* Hf (hafnium) (Fm-3m, no. 225): PBEsol electronic density of states near the Fermi level (within about 0.2 eV) 1.425 states/eV per atom, Fermi-surface average of vF 4.777 10⁵ m/s, direction-averaged ωp 6.599 eV, orientation-averaged ρλ product 5.906 10⁻¹⁶ Ω m²
* Hf3ZrN4 (Pm-3m): WC (remark: doubtful: it includes the strain energy of another functional's geometry) E_mix (ref. ZrN and HfN, both Fm-3m) 0.429 meV atom⁻¹
* T2-MgAl2C2 (P-3m1), -2% uniaxial strain along [11-20]: PBEsol (remark: without LO-TO splitting) ω_max(Γ) 670 cm⁻¹
* CsBi (P4/mmm, no. 123): r2SCAN electronic density of states near the Fermi level (within about 0.2 eV) 0.400 states/eV per atom, Fermi-surface average of vF 9.452 10⁵ m/s, GH 18.73 GPa, E_VRH 43.90 GPa, elastic constant C11 49.35 GPa, elastic constant C12 0.57 GPa
* SnCdSe2 (R-3m, no. 166), cell parameters taken from PbCdSe2: PBE calculated energy gap 0.0 eV
* SnGe4Si (I-4m2, no. 119): PET-OMAD-S (machine-learned potential) heat of formation 0.0 eV atom⁻¹
* YNi2B2C (I4/mmm): PBE V/N 11 A^3/atom
* Ru2RhPt (I4/mmm): SevenNet-l3i5 (machine-learned potential) (remark: without LO-TO splitting) ω_max(Γ) 195 cm⁻¹
* NiB (nickel monoboride) (Cmcm, no. 63), P = 12 GPa: PET-OMat-S (machine-learned potential) V/N 8 A^3/atom; vs experiment: NiB (Cmcm) at ambient pressure: volume 8.02 Å³/atom (diffraction)
* SnSi3 (P-4m2), on the lattice of GeSi3: PBEsol (remark: doubtful) electronic density of states near the Fermi level (within about 0.2 eV) 0.033 states/eV per atom
* HfSiSe (hafnium silicon selenide) (P4/nmm, no. 129): PET-OMAD-S (machine-learned potential) (remark: without LO-TO splitting) ω_max(Γ) 332 cm⁻¹
* cubic boron arsenide, biaxially strained by +2.4% in the (111) plane: PBEsol lowest q = 0 optical phonon frequency ν_opt (minus sign if imaginary) 655.5 cm⁻¹, isotropic average of the lattice thermal conductivity tensor at 300 K 1075 W/(m K), lattice thermal conductivity perpendicular to the c axis at 300 K 1057 W/(m K), c-axis phonon thermal conductivity κph at T = 300 K 1110 W/(m K), directionally averaged lattice thermal conductivity at 300 K without isotope scattering 1228 W/(m K); vs experiment: BAs (zincblende, F-43m): thermal conductivity 1000 W/(m K) (single crystal, grown by CVT with NH4I); unstrained BAs (F-43m): thermal conductivity 1000 W/(m K); unstrained BAs (zincblende, F-43m): thermal conductivity 1300 W/(m K) (single crystal, 298 K, nearly defect-free)
* ordered Ga0.5Al0.5P (R3m, no. 160), cell parameters taken from GaAlAs2: PBEsol ⟨dNN⟩ 2.454 angstrom, average of the 4 shortest interatomic distances from the P site 2.454 angstrom
* Mo2RhAl5 (P4/mmm, no. 123): PET-OMat-S (machine-learned potential) (remark: without LO-TO splitting) ω_max(Γ) 356 cm⁻¹
* AuAg2In (P3m1, no. 156): SCAN electronic density of states near the Fermi level (within about 0.2 eV) 0.217 states/eV per atom, Fermi-surface average of vF 11.38 10⁵ m/s
* beta-sodium azide: WC V/N 15 A^3/atom